First-principles data

DFT-PBEsol run on CaFeOS in No. 36 finished: calculated band gap Eg = 0.00 eV; vs experiment: CaFeOS (polar hexagonal layered, CaZnOS type, P63mc): band gap 1.43 eV (powder, diffuse reflectance UV-visible spectroscopy)
PET-OMat-S (machine-learned potential) run on Au4Mg3In5 in No. 215 finished: polycrystalline longitudinal sound velocity = 2.870 km/s, polycrystalline transverse sound velocity = 0.800 km/s, θD^el = 94.86 K